Calculated properties

formula & symmetry & experiment & theory & remark & result \\
\hline
α-P$_{4}$S$_{3}$ & - & volume 24.29 Å³/atom (diffraction) & DFT (r2SCAN) & - & atomic volume 27.0 Å³/atom \\
Fe$_{2}$Ta & P6$_{3}$/mmc, #194 & - & DFT-PBEsol & - & magnetization M 0.14 μB per atom \\
cyclohexasulfur (S) & - & volume 24.10 Å³/atom (diffraction) & vdW-DF-cx & - & atomic volume 22.1 Å³/atom \\
corundum-type Cr$_{2}$O$_{3}$ & - & refractive index 2.5 (at 589.3 nm, 293 K) & RPBE & of the electrons alone, at long wavelengths & RI 3.04; birefringence Δn 0.118 \\
L12 Pt$_{3}$Tm & - & volume 16.48 Å³/atom (diffraction) & DFT (r2SCAN) & - & atomic volume 16.7 Å³/atom \\
BaV2O5(SeO3) & Pnma & - & vdW-DF-cx & - & enthalpy of formation -2.23 eV atom⁻¹ \\
pyrope (Al$_{2}$Mg$_{3}$O$_{12}$Si$_{3}$) & - & band gap 8.7 eV (pyrope, 300 K, normal-incidence specular reflectance) & hybrid DFT (HSE06) & - & computed E$_{g}$ 7.08 eV \\
PrPt & Pnma, #62 & - & optB88-vdW & - & atomic volume 24.7 Å³/atom \\
YbPO4 & I41/amd & volume 11.52 Å³/atom (diffraction) & vdW-DF2 & - & atomic volume 12.6 Å³/atom \\
ε-FeSi & P213 & Debye temperature 520 K & PBE0 & - & characteristic Debye temperature Θ 665 K \\
rock-salt PbTe & Fm$\bar{3}$m, #225 & zone-centre LO phonon 114 cm⁻¹ (NaCl type, 300 K) & RPBE & - & highest zone-centre mode frequency (LO/TO splitting included) 105 cm^-1; wavenumber of the LO mode at the zone centre 105 cm^-1 \\
Al$_{2}$Gd & Fd$\bar{3}$m, #227 & saturation moment per atom 2.37 μB & r2SCAN+D4 & - & magnetization M 2.52 μB per atom \\
Al$_{5}$Co$_{2}$ & P6$_{3}$/mmc, #194 & a = 7.671, c = 7.608 Å (Al5Co2 type) & vdW-DF2 & - & cell length a 7.782 Å; unit-cell parameter c 7.693 Å \\
α-Bi$_{2}$Mg$_{3}$ & - & formation enthalpy -36.5 kcal/mol & LAK & - & enthalpy of formation -0.13 eV atom⁻¹ \\
BBr$_{3}$O$_{7}$Pb$_{7}$ & C2/c, #15 & - & DFT-PBEsol & - & enthalpy of formation -1.31 eV atom⁻¹ \\
La$_{3}$S$_{4}$ & I$\bar{4}$3d, #220 & - & DFT-PBE & - & single-crystal elastic constant C33 108 GPa; single-crystal elastic constant C44 28.2 GPa; single-crystal elastic constant C66 28.2 GPa \\
ZrCl3 & P63/mcm & ZrCl3 (C2/m): volume 40.84 Å³/atom (diffraction) & PBE0 & - & atomic volume 33.9 Å³/atom \\
Cs4Ge(P2Se6)2 & Pca21 & - & vdW-DF2 & - & enthalpy of formation -0.57 eV atom⁻¹ \\
zinc-blende CdS & F$\bar{4}$3m, #216 & volume 24.81 Å³/atom (diffraction) & revTPSS & - & atomic volume 25.6 Å³/atom \\
monazite-type LaO$_{4}$V & - & volume 13.90 Å³/atom (293 K, diffraction) & HSEsol & - & atomic volume 13.5 Å³/atom \\
russellite Bi$_{2}$O$_{6}$W & - & - & r2SCAN+D4 & - & computed minimum vertical gap between the valence and conduction bands 2.53 eV \\
orthorhombic Ag$_{8}$GeS$_{6}$ & - & band gap 1.39 eV (single crystal, photocurrent quantum yield spectra) & rev-vdW-DF2 & it relaxed far from the starting structure & computed E$_{g}$ 0.52 eV \\
orthorhombic perovskite F$_{3}$MnNa & - & - & optB88-vdW & - & enthalpy of formation -2.71 eV atom⁻¹ \\
BaF$_{4}$Mg & Cmc2$_{1}$, #36 & a = 4.121, b = 14.488, c = 5.815 Å (150 K, diffraction, on the paper's own axes) & AM05 & - & cell length a 4.105 Å; lattice constant b 14.757 Å; unit-cell parameter c 5.866 Å \\
marcasite-type FeSe$_{2}$ & - & a = 4.8 Å (oP6, on the paper's own axes) & MS2 & - & cell length a 4.754 Å; lattice constant b 5.759 Å; unit-cell parameter c 3.596 Å \\
C14 YOs2 & P63/mmc & a = 5.307, c = 8.79 Å (hexagonal Laves C14, MgZn2-type, 300 K, powder XRD) & r2SCANh & - & cell length a 5.259 Å; unit-cell parameter c 8.904 Å \\
zinc-blende BeTe & - & electronic permittivity 7 (zinc blende, 298 K, infrared reflection) & HSEsol & - & clamped-ion dielectric permittivity ε(∞) 6.86 \\
rock-salt ILi & - & shear modulus 10.89 GPa (NaCl structure, polycrystal, 298 K, Voigt-Reuss-Hill average of single-crystal constants, from single-crystal elastic constants), Young's modulus 27.45 GPa (NaCl structure, polycrystal, 298 K, Voigt-Reuss-Hill average of single-crystal constants, from single-crystal elastic constants), Poisson's ratio 0.262 (NaCl structure, polycrystal, 298 K, Voigt-Reuss-Hill average of single-crystal constants, from single-crystal elastic constants), C11 29.2 GPa (an adiabatic constant, at room temperature), C12 14 GPa (NaCl type, 298 K, adiabatic) & r2SCAN+rVV10 & - & shear modulus (isotropic average) 15.3 GPa; Young's modulus (isotropic average) 37.4 GPa; ν$_{iso}$ 0.226; single-crystal elastic constant C11 40.9 GPa; single-crystal elastic constant C12 13.6 GPa; single-crystal elastic constant C13 13.6 GPa \\
EuF2 & Fm-3m & zone-centre TO phonon 203 cm⁻¹ (fluorite, 80 K) & vdW-DF3-opt2 & - & TO(Γ) frequency 177 cm^-1 \\
Ge$_{2}$Na$_{2}$Se$_{6}$Zn & I4/mcm, #140 & - & rev-vdW-DF2 & - & enthalpy of formation -0.60 eV atom⁻¹ \\
AlNTi$_{2}$ MAX phase & - & - & rev-vdW-DF2 & - & enthalpy of formation -1.27 eV atom⁻¹ \\
MnO$_{4}$Pb$_{2}$ & P$\bar{4}$2$_{1}$c, #114 & - & rev-vdW-DF2 & - & enthalpy of formation -1.52 eV atom⁻¹ \\